First-principles data

arsenic trisulfide (As2S3), ultrathin sheet, uniaxial strain εyy = -2%, y in-plane and ⊥ shortest lattice vector by HSE06@PBE → conduction band minimum below the vacuum level 3.4 eV
Mo6InS8 (R-3), ε_biax = -2.25% in the (0001) plane by r²SCAN → strain energy per atom 5.422 meV/atom, average in-plane stress (σxx + σyy)/2 (tensile > 0) -1.953 GPa
ordered Sn0.25Ge0.75Se (Pm), [010] axis strained uniaxially by -1.5% by HSE06@PBE → calculated band gap 1.0 eV
LaYAl2O6 (R32) by r²SCAN → calculated band gap 5.1 eV
MgIn2HfO6 (P-3m1), [11-20] axis strained uniaxially by +2.25% by r²SCAN → ε(0) 20
W2NiCuAl4 (P4/mmm), ε_biax = -0.8% in the (001) plane by GGA-PBEsol → a 3.776 Å, lattice parameter c 7.726 Å, density ρ 9.013 g/cm³, average nearest-neighbor distance ⟨dNN⟩ 2.670 Å, minimum distance from Ni to its nearest neighbors 2.670 Å, longest Ni bond length in the first coordination shell 2.682 Å
K6ZnSe4 (P6_3mc) by LDA (remark: doubtful: it includes the strain energy of another functional's geometry) → formation energy per atom -1.1 eV atom⁻¹
molybdenum (Mo) (Im-3m) by GGA-PBEsol → elastic tensor component C44 107.3 GPa, νH 0.305, polycrystalline P-wave velocity 6.585 km s⁻¹, transverse sound velocity vt of the polycrystalline aggregate 3.490 km s⁻¹, elastic Debye temperature θD 467.4 K [experimental value: C44 = 110 GPa (bcc), Poisson's ratio = 0.31 (293 K), longitudinal speed of sound = 6.37 km/s (bcc, at 2.25 MHz), transverse speed of sound = 3350 m/s (298 K), Debye temperature = 375 K (calorimetric, heat capacity fit)]
BN (P-6m2), -2.4% biaxial strain in the (0001) plane, other dimensions held by rev-vdW-DF2 → average nearest-neighbor distance ⟨dNN⟩ 1.415 Å, minimum distance from B to its nearest neighbors 1.415 Å, longest B bond length in the first coordination shell 1.415 Å
Cu2IrGa (Fm-3m), at a pressure of 5 GPa by GGA-PBE → DOS within ~0.2 eV of EF 0.438 states/eV per atom, average Fermi velocity 6.940 10⁵ m/s
MoCo (P-6m2) by GGA-PBE → calculated band gap 0.0 eV
yttrium phosphide (YP) (Fm-3m) by MACE-MPA-0 (machine-learned potential) → incompressibility 93 GPa
MgZn3S4 (P3m1) by GGA-PBE → formation energy per atom -1.0 eV atom⁻¹
In3GaSe3S (P3m1) by HSE06@PBE → calculated minimum direct energy gap 1.114 eV
RuW2NbO8 (Cmmm) by GGA-PBEsol → density ρ 8.703 g/cm³, average nearest-neighbor distance ⟨dNN⟩ 1.970 Å, a 6.845 Å, b-axis lattice constant 6.895 Å, lattice parameter c 5.576 Å, ⟨dNN⟩ (W site, 6-fold coordination) 1.997 Å
Li2Ca4ZnCd (R-3m) by LDA → DOS within ~0.2 eV of EF 0.978 states/eV per atom
NbReCo2P2 (Pmn2_1) by PET-OMat-S (machine-learned potential) → formation energy per atom -0.6 eV atom⁻¹
cadmium metastannate (CdSnO3) (R32), [1-100] axis strained uniaxially by +1.5% by GGA-PBEsol → strain energy per atom 1.095 meV/atom, uniaxial normal stress (compression negative) 1.900 GPa
N2PCl (P3m1) by rev-vdW-DF2 → atomic volume 11 A^3/atom
ordered As2Se1.5S1.5, ultrathin sheet, uniaxial Δa/a0 = +2%, with a the shortest lattice vector by MACE-MPA-0 (machine-learned potential) → strain energy per atom 0.394 meV/atom, in-plane uniaxial stress (+ tensile, − compressive) 0.123 N/m
rock-salt lutetium monoselenide (Fm-3m) by r2SCAN+D4 → atomic volume 22 A^3/atom [experimental value: volume = 21.67 Å³/atom (diffraction)]
hcp indium (P6_3/mmc) by r²SCAN (remark: without LO-TO splitting) → top zone-centre optical mode 104 cm^-1
K3Li3PAs (R3m) by HSE06@PBE → calculated band gap 1.8 eV
ordered Cd0.5Hg0.5Se (P3m1) by GGA-PBEsol → incompressibility 52 GPa